DFT results

AgGaTe2 [I-42d]; HSE; theoretical E$_g$: 1.18 eV; vs lab value: band gap 1.15 eV
TeI [C2/m]; HSE; theoretical E$_g$: 0.87 eV; vs lab value: band gap 0.78 eV (β, single crystal, thermal gap from conductivity, electrical conductivity vs temperature)
strontium tin sulfide (Sr$_3$SnS$_4$) [Cmc2$_1$]; HSE; theoretical E$_g$: 1.62 eV
cubic antiperovskite rubidium auride oxide; r²SCAN+rVV10; theoretical E$_g$: 0.19 eV
Mg$_2$H$_2$Se [P-3m1]; HSE; theoretical E$_g$: 1.56 eV
RbCdSb [P213]; HSE; theoretical E$_g$: 1.14 eV
Ba$_{10}$N$_5$Br$_4$Cl [R-3m]; r²SCAN+rVV10; theoretical E$_g$: 1.21 eV
ZnInPO$_4$ [Pna2$_1$]; HSE; theoretical E$_g$: 3.25 eV
KNa$_2$BN$_2$ [I4/mmm]; HSE; theoretical E$_g$: 3.09 eV
BaAl(BO3)F2 [P-62c]; r²SCAN; theoretical E$_g$: 7.20 eV; vs lab value: optical gap 7.52 eV (UV absorption edge)
magnesium indium chloride (MgInCl$_3$) [R3m]; G0W0 with spin-orbit coupling; theoretical E$_g$: 5.74 eV
KGaAsH [P3m1]; HSE; theoretical E$_g$: 1.89 eV
LiCuS [Cmme]; HSE; theoretical E$_g$: 2.25 eV; vs lab value: LiCuS (phase not stated): optical gap 2.5 eV (assuming forbidden direct transition, sputtered film, optical transmission and reflection)
PbB$_2$O$_4$ (lead metaborate) [Pbcn]; r²SCAN; theoretical E$_g$: 3.83 eV
double perovskite strontium aluminum tantalate; GW (G0W0 from r²SCAN); theoretical E$_g$: 5.98 eV
SrAgAsO$_4$ [Cmcm]; HSE; theoretical E$_g$: 3.18 eV
Cs$_2$HAsO$_4$·2H$_2$O [P2$_1$/c]; r²SCAN+rVV10; theoretical E$_g$: 4.97 eV
TmAu$_2$ intermetallic [I4/mmm]; r²SCAN (remark: 4f levels left out); theoretical E$_g$: 0.00 eV
RaGaSiH [P3m1]; HSE; theoretical E$_g$: 1.08 eV
WSBr$_4$ (tungsten sulfide tetrabromide) [I4]; HSE; theoretical E$_g$: 2.21 eV
Ta$_2$O$_3$Cl$_4$ [Pnma]; HSE; theoretical E$_g$: 4.08 eV
nantokite (copper monochloride); HSE; theoretical E$_g$: 2.44 eV; vs lab value: band gap 3.43 eV (zincblende, direct, Gamma6-Gamma7)
PICl$_6$ [P-42$_1$m]; HSE; theoretical E$_g$: 3.26 eV
Sc$_3$Ta$_3$O$_2$Se$_{10}$ [P-1]; HSE; theoretical E$_g$: 0.97 eV
NaGaH$_4$ (sodium tetrahydridogallate) [Cmcm]; G0W0 with spin-orbit coupling; theoretical E$_g$: 7.74 eV
calcium thorium tin arsenide (Ca$_2$ThSn$_2$As$_4$) [P-3m1]; HSE; theoretical E$_g$: 0.00 eV
barium mercury antimonide (Ba$_3$Hg$_2$Sb$_4$) [C2/m]; r²SCAN+rVV10; theoretical E$_g$: 0.00 eV
Cu3TaTeSe3 [R3m]; HSE; theoretical E$_g$: 2.13 eV
CsHg2Cl5 [I4/mcm]; DD-r²SCANH with spin-orbit coupling; theoretical E$_g$: 5.18 eV
Fe$_3$GeTe$_2$ (iron germanium telluride) [P6$_3$/mmc]; GGA-PBE; theoretical E$_g$: 0.00 eV
CaZnIn$_2$ intermetallic [I4/mcm]; r²SCAN+rVV10; theoretical E$_g$: 0.00 eV
potassium lead tin hydride (KPbSnH) [P3m1]; HSE; theoretical E$_g$: 0.49 eV